monoclinic CCrLi2O7P (space group #4) by r²SCAN+U -> density 2.86 g/cm³, energy above competing phases 27 meV/atom
SrTiN2 (space group P4/nmm) by r²SCAN+rVV10 -> calculated band gap 1.2 eV [measured: band gap 1.63 eV (polycrystal, optical absorption edge)]
orthorhombic Mg3N4W (space group #31) by DD-RSH-CAM with spin-orbit coupling -> calculated band gap 5.6 eV
orthorhombic Co2ScSn2(101) (space group #59) by r²SCAN -> work function 4.5 eV